DFT results

Calculations on C15 HfCo2 in Fd-3m with vdW-DF3-opt2 yield a unit-cell parameter a of 6.802 Å. When it is measured, a = 6.896 Å (C15, 298 K).

Calculations on BaF₄Zn in Cmc2₁ with LDA yield a unit-cell parameter a of 4.131 Å, a b-axis length of 14.167 Å and a cell length c of 5.697 Å. Experiment gives BaF4Zn (Cmc21) a = 4.194, b = 14.539, c = 5.84 Å (150 K, diffraction, on the paper's own axes).

With PBE0, we obtain for In₂Te₃ in Imm2 a unit-cell parameter a of 4.411 Å, a b-axis length of 13.318 Å and a cell length c of 6.336 Å.

With MS2, we obtain for NaCl-type NTb a unit-cell parameter a of 4.896 Å. As measured, it has a = 4.933 Å (diffraction).

With BLYP, we obtain for alpha-Al₂O₃ in R3̄c a unit-cell parameter a of 4.833 Å and a cell length c of 13.203 Å. In the lab, it shows a = 4.758 Å (sapphire).

Calculations on alpha-O₂Te in P4₁2₁2 with PBE+D3 yield a unit-cell parameter a of 4.865 Å and a cell length c of 7.536 Å. Experiment gives it a = 4.81, c = 7.613 Å (paratellurite, tetragonal).

With PBEsol, we obtain for Cs₂P₂Se₆Sn in P2₁/c a unit-cell parameter a of 10.066 Å, a b-axis length of 12.913 Å, a cell length c of 10.988 Å and a lattice angle β of 94.18 deg.

With HSE06, we obtain for α-Ca a unit-cell parameter a of 5.595 Å. In experiments on it, a = 5.57 Å (fcc, 298 K).

Calculations on monazite LaO₄P with PBEsol yield a unit-cell parameter a of 6.465 Å and a cell length c of 8.240 Å. In the lab, it shows a = 6.839, b = 7.075, c = 6.508 Å (monazite, P21/n setting, powder XRD, on the paper's own axes).

Calculations on Cu3Au-type Au₃Pd with HSE06 yield a unit-cell parameter a of 4.071 Å.

Calculations on Ag₂I₃O₁₁V in Pbca with B3LYP yield a unit-cell parameter a of 7.267 Å, a b-axis length of 36.317 Å and a cell length c of 8.252 Å.

With r2SCAN+U, we obtain for Cl₂Cr in Pnnm a unit-cell parameter a of 6.046 Å, a b-axis length of 6.710 Å and a cell length c of 3.472 Å. Measurements on it find a = 6.621, b = 5.957, c = 3.48 Å (diffraction, on the paper's own axes).

With r2SCAN+rVV10, we obtain for Cd₂O₄Si in Fddd a unit-cell parameter a of 5.988 Å, a b-axis length of 9.745 Å and a cell length c of 11.862 Å. Measurements on Cd2O4Si (Fddd) find a = 6.011 Å (single crystal, single-crystal X-ray diffraction, on the paper's own axes).

Calculations on Si₃U in Pm3̄m with AM05 yield a unit-cell parameter a of 3.969 Å. In the lab, it shows a = 4.035 Å (Cu3Au type).

Calculations on CeMoO4Cl in Pc with r2SCAN+D3 (remark: D3 may have made this false) yield a unit-cell parameter a of 9.529 Å, a b-axis length of 5.800 Å, a cell length c of 7.872 Å and a lattice angle β of 90.03 deg.

With PBE+U, we obtain for spinel MnCr2S4 in Fd-3m a unit-cell parameter a of 10.272 Å. Measurements on MnCr2S4 (Fd-3m) find a = 10.07 Å (spinel).